When NiTi2 (space group Fm-3m) is calculated with PET-OMat-S (machine-learned potential), the volume per atom is 16.6 A^3/atom. In the lab, NiTi2 (Fd-3m) shows a volume of 14.94 Å³/atom (diffraction).